According to PW91, a two-dimensional structure of WMoTe4 (in-plane strain: +0.8%, biaxial) (remark: doubtful: the k-points may have missed a band edge, or a crossing of bands) has a VBM depth below vacuum of 4.9 eV.
At the GGA-PBEsol level, a two-dimensional structure of CoClI (remark: doubtful) shows a vacuum work function of 5.8 eV.
According to GGA-PBE, MgZn2O3 [P3m1, No. 156] ((0001)-plane biaxial strain: -0.75%) (remark: without LO-TO splitting) has a highest-frequency Γ mode without LO–TO splitting of 572 cm⁻¹.
At the GGA-PBEsol level, kyawthuite (bismuth antimonate) ((001)-plane biaxial strain: +1%) shows a static relative permittivity of 22. As measured, unstrained BiSbO4 (C2/c) has a static permittivity of 19.3 (powder, microwave dielectric measurement).
At the GGA-PBEsol level, HfTi2Nb3N6 [C2/m, No. 12] (+1% uniaxial deformation along [001]) shows an electronic density of states near the Fermi level (within about 0.4 eV) of 0.422 states/eV per atom, a strain energy per atom of 1.161 meV per atom and a uniaxial normal stress (compression negative) of 3.671 GPa.
At the GGA-PBEsol level, gamma′-TiCo3 ((110)-plane biaxial strain: -1%) shows a mass per unit volume of 8.587 g/cm^3, an average nearest-neighbor distance ⟨dNN⟩ of 2.480 Å, a distance from titanium to the closest atom in its first coordination shell of 2.480 Å, a longest Ti–neighbour distance in the first coordination sphere of 2.498 Å and a lattice strain perpendicular to the (110) planes of -0.292 %.
At the GGA-PBEsol level, Ni3Pt [Pm-3m] (on the lattice of Ni3Fe) shows an electronic density of states near the Fermi level (within about 0.2 eV) of 1.621 states/eV per atom, an electron spin polarization in an energy window around EF of -46.65 %, a G_VRH of 138.1 GPa, a Young's modulus (Voigt–Reuss–Hill average) of 368.0 GPa, an elastic tensor component C11 of 473.3 GPa and an elastic tensor component C12 of 312.9 GPa.
According to GGA-PBE, AgZrS2 [R3m, No. 160] has an E_form of -1.0 eV/atom.